Computed values

In experiments on Sn (I41/amd), the vacancy formation energy is 0.54 eV (by Doppler broadening of positron annihilation). We ran PBEsol on the neutral vacancy in bct tin (space group I4/mmm) (32-atom supercell, referenced to the pure elements) and found that its defect formation energy is 0.3 eV.

We ran LAK on a neutral Ag-on-Li antisite defect (next to 8 Li) in AgLi3 (space group Fm-3m) (32-atom host supercell, Li-rich regime) (remark: doubtful: it includes the strain energy of another functional's geometry) and found that its defect formation energy is 0.2 eV.

We ran PBE on a neutral Al-on-Y antisite defect in AlY2Si2 (space group C2/m) (35-atom supercell, referenced to the pure elements) and found that its defect formation energy is 2.8 eV.

We ran vdW-DF2 on a neutral Mn vacancy in CaMnSi (space group P4/nmm) (24-atom cell, from the pure elements) (remark: doubtful: it includes the strain energy of another functional's geometry) and found that its defect formation energy is 1.6 eV.

When a neutral missing Rh atom in Al4CuRh (space group I422) (24-atom supercell, referenced to the pure elements) is calculated with PBE, the defect formation energy is 2.7 eV.

We ran r2SCAN on a neutral missing C atom in Y3C2I (space group P-3m1) (24-atom supercell, referenced to the pure elements) and found that its defect formation energy is 1.8 eV.

We ran PBE on neutral interstitial C in alpha-titanium (space group P63/mmc) (36-atom supercell, referenced to the pure elements) and found that its defect formation energy is -1.7 eV.

When a neutral missing P atom in aluminum phosphide (AlP) (space group Pa-3) (32-atom host supercell, Al-rich regime) is calculated with r2SCAN, the defect formation energy is 2.5 eV.

We ran MACE-MPA-0 (machine-learned potential) on a neutral missing O atom (site 2 of 2) in SnZrBa2O6 (space group I4/m) (30-atom supercell, referenced to the pure elements) and found that its defect formation energy is 4.5 eV.

When a neutral Zr-on-Hf antisite in HfZrO4 (space group Pc) (24-atom cell, from the pure elements) is calculated with PBEsol (remark: doubtful), the defect formation energy is 0.1 eV.

We ran MACE-MPA-0 (machine-learned potential) on a neutral Ta-on-Sn antisite defect in SnTa3 (space group Pm-3n) (32-atom host supercell, Sn-rich regime) and found that its defect formation energy is 0.3 eV.

When a neutral Ga-on-Sb antisite defect in zinc-blende gallium antimonide (space group F-43m) (32-atom host supercell, Ga-rich regime) is calculated with PBEsol (remark: doubtful), the defect formation energy is 0.5 eV.

We ran r2SCAN on a neutral Pd-on-Mg antisite defect in CsCl-type PdMg (32-atom host supercell, Mg-rich regime) and found that its defect formation energy is 2.3 eV.

We ran PBEsol on a neutral missing Si atom (site 1 of 3) in NbSi3C4 (space group P3m1) (32-atom supercell, referenced to the pure elements) and found that its defect formation energy is 6.8 eV.

When a neutral Ru vacancy in RuRhAl2 (space group P4/mmm) (32-atom cell, from the pure elements) is calculated with PBEsol, the defect formation energy is 1.8 eV.

When a neutral missing Zr atom (site 1 of 2) in TiZr3N4 (space group P4/mmm) (+0.75% biaxial (001) strain, 32-atom supercell, elemental reference states) is calculated with PBE, the defect formation energy is 3.0 eV.

We ran r2SCAN+SOC on a neutral missing Zr atom (5-fold site) in Nb5TaZr2N5 (space group Pmm2) (26-atom supercell, referenced to the pure elements) (remark: doubtful: it includes the strain energy of another functional's geometry) and found that its defect formation energy is 3.1 eV.

When a neutral missing Ge atom (site 3 of 5) in SnGe7 (space group Amm2) (32-atom host supercell, Sn-rich regime) is calculated with SevenNet-0 (machine-learned potential), the defect formation energy is 0.6 eV.

We ran SevenNet-l3i5 (machine-learned potential) on a neutral missing Ta atom in MoWTaP3 (space group P3m1) (24-atom supercell, referenced to the pure elements) and found that its defect formation energy is 2.6 eV.

When a neutral Ge vacancy (site 2 of 3) in Ge3Si5 (space group P3m1) (32-atom cell, Si-rich) is calculated with revPBE (remark: doubtful: it includes the strain energy of another functional's geometry), the defect formation energy is 3.0 eV.

When a neutral O vacancy (site 3 of 4) in SnSiO4 (space group Pc) (24-atom cell, from the pure elements) is calculated with r2SCAN, the defect formation energy is 3.7 eV.

We ran LAK on neutral interstitial N in Ti3Hf3N4 (space group R32) (40-atom supercell, referenced to the pure elements) (remark: doubtful: it includes the strain energy of another functional's geometry) and found that its defect formation energy is -2.9 eV.

When a neutral missing Sn atom (site 3 of 3) in SnCuO2 (space group Pm) (24-atom supercell, referenced to the pure elements) is calculated with LDA, the defect formation energy is 3.3 eV.

We ran SevenNet-l3i5 (machine-learned potential) on a neutral Bi-on-Sb antisite defect in kyawthuite (bismuth antimonate) (36-atom supercell, referenced to the pure elements) and found that its defect formation energy is 2.5 eV.